We ran PBE+D4 on Al4C2Si (R-3m, No. 166) and found that its density of states within about 0.2 eV of the Fermi level is 0.234 states/eV per atom. When a (11-20) slab of theta-tantalum(III) nitride (P-6m2, No. 187) (d_slab = 8.9 Å) is calculated with rev-vdW-DF2, the density of states within about 0.2 eV of the Fermi level is 0.527 states/eV per atom. When a (0 0 1) slab of tetragonal tungsten silicide (d_slab = 7.8 Å) is calculated with GGA-PBE, the density of states within about 0.2 eV of the Fermi level is 0.606 states/eV per atom. We ran GGA-PBE on a (0 1 0) slab of GeSi2N4 (P21/m, No. 11) (d_slab = 5.9 Å) and found that its electron affinity is 4.47 eV. We ran GGA-PBE on filled skutterudite Fe4LaSb12 (remark: doubtful) and found that its density of states within about 0.4 eV of the Fermi level is 0.361 states/eV per atom and its spin polarisation near the Fermi level is -19.22 %. We ran r2SCAN+D3(BJ)-ATM on 6H-ZnS (P63mc) and found that its calculated band gap is 2.59 eV. As measured, it has a band gap of 3.84 eV (6H). When a (11-20) slab of lead monosulfide (P63mc, No. 186) (d_slab = 6.2 Å) is calculated with PET-OMat-S (machine-learned potential), the surface energy is 0.39 J/m2. We ran GGA-PBE on Pd4Se5S3 (R3, No. 146) (remark: doubtful: the cell and its end members may not have kept one structure) and found that its energy of mixing from PdSe2 and PdS2 in the Pa-3 structure is 18.79 meV/atom. When a (0 1 0) slab of Sn2NiPt (Pnnm, No. 58) (d_slab = 10.6 Å) is calculated with GGA-PBE, the work function is 4.31 eV. We ran GGA-PBEsol on a two-dimensional crystal of SnSi3H and found that its electron affinity is 3.85 eV. We ran HSE06@PBE on ZnNa2Se2 (Ibam, No. 72) and found that its calculated widest gap near the Fermi level is 2.679 eV and its calculated gap between filled and empty levels is 2.679 eV. In the lab, ZnNa2Se2 (Ibam) shows a band gap of 2.9 eV (powder, diffuse reflectance). When a (1 0 0) slab of W3Ta2Ti (P2/m, No. 10) (d_slab = 11.2 Å) is calculated with GGA-PBE, the mean distance to the nearest neighbour is 2.665 Å, the distance between the film's outermost nuclei is 9.897 Å and the shortest distance between two atoms is 2.478 Å. When a neutral Li interstitial in NaLiNb2O6 (R3) (40-atom cell) is calculated with GGA-PBEsol, the net spin moment of the cell is 0.998 μB and the largest spin moment on one atom is 0.351 μB. We ran GGA-PBE on a (11-20) slab of In2PSb (R3m, No. 160) (d_slab = 4.4 Å) and found that its surface energy is 0.30 J/m2. When PtPdSi2 (Pmc21) is calculated with PET-OMat-S (machine-learned potential), the shear modulus (Hill average) is 61.03 GPa, the Young's modulus (Hill average) is 162.3 GPa, the Poisson's ratio (Hill average) is 0.330, the longitudinal speed of sound in a polycrystal is 4.958 km/s, the transverse speed of sound in a polycrystal is 2.500 km/s and the elastic Debye temperature is 336.9 K. When a two-dimensional crystal of delta-gallium monoselenide (P63mc, No. 186) (2L) is calculated with PBE+D4, the ionization energy is 5.50 eV. Measurements on GaSe (phase not stated) find an ionisation energy of 5.4 eV.